wurtzite MgO [P6$_3$mc, no. 186]; r2SCAN meta-GGA (remark: without LO-TO splitting); ω$_{max}$(Γ): 539 cm⁻¹ [experimental value: MgO (rocksalt, Fm-3m): highest zone-centre phonon = 396 cm⁻¹ (single crystal, 300 K, infrared spectroscopic ellipsometry)]
GeSiWZr [Pmm2, no. 25]; PET-MAD-S 1.6 (machine-learned potential) (remark: doubtful: it relaxed to a cell whose proportions differ from the given one's by over 8%; without LO-TO splitting); ω$_{max}$(Γ): 406 cm⁻¹
ordered Si$_{0.5}$Ge$_{0.5}$ [R-3m, no. 166], -1% uniaxial strain along [11-20]; DFT (PBEsol) (remark: without LO-TO splitting); ω$_{max}$(Γ): 468 cm⁻¹ [experimental value: Si0.5Ge0.5 (diamond-type random alloy, Fd-3m): highest zone-centre phonon = 490 cm⁻¹ (film, 300 K, Raman scattering)]
KMgN$_2$Sc [P-4m2, no. 115], +2.4% uniaxial strain along [001], other dimensions held; AM05 (remark: without LO-TO splitting); ω$_{max}$(Γ): 502 cm⁻¹
B$_2$InN$_3$ [Cmc2$_1$, no. 36], -0.75% biaxial strain in the (100) plane; PET-OMAD-S (machine-learned potential) (remark: without LO-TO splitting); ω$_{max}$(Γ): 1048 cm⁻¹
ordered ZnSe$_{0.5}$Te$_{0.5}$ [R3m, no. 160], +1% biaxial strain in the (0001) plane; DFT (PBEsol) (remark: without LO-TO splitting); ω$_{max}$(Γ): 211 cm⁻¹
ordered InSe$_{0.75}$S$_{0.25}$ [Pm-3m, no. 221], -1.5% uniaxial strain along [111]; r2SCAN meta-GGA (remark: without LO-TO splitting); ω$_{max}$(Γ): 154 cm⁻¹
MgTe$_3$Zn$_2$ [Imm2, no. 44], +3% biaxial strain in the (001) plane; DFT (PBEsol) (remark: without LO-TO splitting); ω$_{max}$(Γ): 245 cm⁻¹
YSc2Ga3N6 [Cm]; PET-OMat-S (machine-learned potential) (remark: without LO-TO splitting); ω$_{max}$(Γ): 652 cm⁻¹
cubic perovskite KSnI3 [Pm-3m], at 4 GPa; PET-MAD-S 1.6 (machine-learned potential) (remark: without LO-TO splitting); ω$_{max}$(Γ): 138 cm⁻¹
K2NiF4-type O$_4$SnSr$_2$ [I4/mmm, no. 139], -1.2% biaxial strain in the (100) plane; SevenNet-0 (machine-learned potential) (remark: without LO-TO splitting); ω$_{max}$(Γ): 684 cm⁻¹
ordered Sn$_{0.5}$Si$_{0.5}$O$_2$ [I-4, no. 82]; DFT (PBE) (remark: without LO-TO splitting); ω$_{max}$(Γ): 898 cm⁻¹
O$_7$Sc$_2$Ti$_2$ [C2/m, no. 12], -0.75% uniaxial strain along [100]; DFT (PBEsol) (remark: without LO-TO splitting); ω$_{max}$(Γ): 877 cm⁻¹
diamond (C), +2.4% biaxial strain in the (001) plane; LCBOP (force field) (remark: without LO-TO splitting); ω$_{max}$(Γ): 1163 cm⁻¹ [experimental value: unstrained C (diamond, Fd-3m): highest zone-centre phonon = 1331 cm⁻¹ (Raman)]
ordered Sn$_{0.125}$Ge$_{0.875}$ [Amm2, no. 38]; DFT (PBE) (remark: without LO-TO splitting); ω$_{max}$(Γ): 268 cm⁻¹ [experimental value: Sn0.125Ge0.875 (alloy, diamond cubic, biaxially strained, Fd-3m): highest zone-centre phonon = 291.1 cm⁻¹ (film, 300 K, Raman spectroscopy)]
alpha-LiFeO2-type InLiO$_2$; r2SCAN meta-GGA (remark: without LO-TO splitting); ω$_{max}$(Γ): 562 cm⁻¹
AuFePd$_6$ [P4/mmm, no. 123]; EAM (force field) (remark: without LO-TO splitting); ω$_{max}$(Γ): 214 cm⁻¹
rock salt CaS, +2.4% biaxial strain in the (111) plane; AM05 (remark: without LO-TO splitting); ω$_{max}$(Γ): 208 cm⁻¹ [experimental value: unstrained CaS (Fm-3m): highest zone-centre phonon = 232 cm⁻¹ (infrared spectroscopy)]
Bi$_4$GeTe$_7$ [P-3m1, no. 164], at 2 GPa; GFN1-xTB (tight binding) (remark: without LO-TO splitting); ω$_{max}$(Γ): 198 cm⁻¹
C$_2$SiZr [P-4m2, no. 115]; DFT (PBE) (remark: without LO-TO splitting); ω$_{max}$(Γ): 711 cm⁻¹
ordered GaP$_{0.25}$Sb$_{0.75}$ [P-4m2, no. 115]; DFT (PBEsol) (remark: without LO-TO splitting); ω$_{max}$(Γ): 309 cm⁻¹
CaAl2Si2 [P-3m1], +3% biaxial strain in the (0001) plane, other dimensions held; DFT (PBEsol) (remark: without LO-TO splitting); ω$_{max}$(Γ): 353 cm⁻¹
AsI$_3$ [P6$_3$, no. 173], on the lattice of PI3; DFT-LDA (remark: without LO-TO splitting); ω$_{max}$(Γ): 195 cm⁻¹ [experimental value: unstrained AsI3 (R-3): highest zone-centre phonon = 216 cm⁻¹ (solid-state vibrational spectra)]
ZB InP, -0.75% uniaxial strain along [110]; PET-OMat-S (machine-learned potential) (remark: without LO-TO splitting); ω$_{max}$(Γ): 286 cm⁻¹ [experimental value: unstrained InP (zinc blende (B3), F-43m): highest zone-centre phonon = 306.9 cm⁻¹ (confocal micro-Raman)]